First-principles data

Q: What does HSE06 give for Zn4STe3 [P3m1]?
A: The theoretical E_g (direct) is 1.357 eV and the hole eff. mass (directional harmonic avg.) is 0.297 m_e.

Experiment gives MnP (CoP type) a formation enthalpy of -23 kcal/mol (298 K).
Task: estimate the r²SCAN result for manganese phosphide [Cmcm].
Answer: formation energy per atom -0.03 eV/atom

Task: estimate the RPA@r²SCAN result for CaISeTl [R3m].
Answer: formation energy per atom -1.51 eV/atom

Task: estimate the PBEsol result for MgSnTa2 [P4/mmm].
Answer: lowest optical-branch frequency at the BZ center (negative for an imaginary mode) 120.8 cm^-1

Q: What does AM05 give for AuBi2O6Ru [R3]?
A: The theoretical energy band gap is 0.00 eV.

Q: What does HSE06 give for AlBr6Cs2Na [Fm-3m] (remark: doubtful: it includes the strain energy of another functional's geometry)?
A: The formation energy per atom is -1.68 eV/atom.

Q: What does PET-OMAD-S (machine-learned potential) give for MgPb3Se5Sn [R3m] (in the MgPb3SnS5 lattice) (remark: without LO-TO splitting)?
A: The ω_max(Γ) is 264 cm^-1.

Q: What does PBEsol give for BaLaO [P4/nmm] (remark: doubtful: it relaxed to a cell whose proportions differ from the given one's by over 8%)?
A: The formation energy per atom is -1.84 eV/atom.

Q: What does PET-OMat-S (machine-learned potential) give for Ni5Pt [Cmmm]?
A: The atomic volume is 11.7 Å³ per atom.

Task: estimate the HSEsol result for PbS3Sn [C2/m] (remark: without LO-TO splitting).
Answer: ω_max(Γ) 361 cm^-1

Q: What does HSE06 give for Cu4GeHg2S8Si [Pm] (remark: doubtful: it includes the strain energy of another functional's geometry)?
A: The mixing enthalpy with respect to Pmn21 Cu2HgSiS4 and Pmn21 Cu2HgGeS4 is 0.411 meV atom⁻¹.

Task: estimate the MACE-MPA-0 (machine-learned potential) result for GaNbPd2 [F222] (remark: doubtful: it relaxed to a cell whose proportions differ from the given one's by over 8%).
Answer: atomic volume 15.8 Å³ per atom

Task: estimate the LDA result for Cl6MnRbSc [P312] (remark: doubtful: it includes the strain energy of another functional's geometry).
Answer: formation energy per atom -1.97 eV/atom

Q: What does r²SCAN give for AlAs3NSb3 [Cm] (-3% equibiaxial strain in (001)) (remark: doubtful: it relaxed to a cell whose proportions differ from the given one's by over 8%)?
A: The theoretical E_g (direct) is 0.524 eV.

Q: What does optB88-vdW give for Ba2LaO6Zr [C2/m] (-0.8% axial strain in the [010] direction)?
A: The theoretical energy band gap is 0.00 eV.

Task: estimate the MACE-MPA-0 (machine-learned potential) result for Ge4HfTa2V4Zr [I4mm].
Answer: atomic volume 16.0 Å³ per atom

Q: What does r²SCAN give for Br5Li3Tl2 [C2/m]?
A: The lowest optical-branch frequency at the BZ center (negative for an imaginary mode) is 28.85 cm^-1, the mean electronic dielectric constant ε_∞ is 3.683 and the direction-averaged n(0) is 1.919.

When GaS (3-layer polytype, R-3m) is measured, the band gap is 2.55 eV (film, room-temperature photoluminescence).
Q: What does DD-RSH-CAM give for gallium(II) sulfide [R-3m] (sheared by +2.25% between the [11-20] and [0001] axes)?
A: The theoretical energy band gap is 2.90 eV.

Task: estimate the optB88-vdW result for BaMgAsH [P3m1].
Answer: theoretical E_g (direct) 2.253 eV

Q: What does LDA give for Cd2In2O5 [R3m]?
A: The formation energy per atom is -1.44 eV/atom.

Q: What does PBEsol give for AuCl3CsK3 [Pm-3m]?
A: The atomic volume is 35.3 Å³ per atom.

Task: estimate the DD-r²SCANH result for AlCuMg2Se4 [I-42m] (-3% equibiaxial strain in (100)).
Answer: theoretical E_g (direct) 3.326 eV

Task: estimate the HSE06 result for Pt4Zn [I4/m].
Answer: elastic stiffness constant C33 298.4 GPa, elastic stiffness constant C44 90.42 GPa, ν_H 0.374, polycrystalline longitudinal sound velocity 4.105 km/s, isotropic aggregate V_S 1.844 km/s and Debye temperature from elastic constants 251.4 K

Q: What does r²SCAN give for Al5Ga2P7 [Imm2]?
A: The formation energy per atom is -0.68 eV/atom.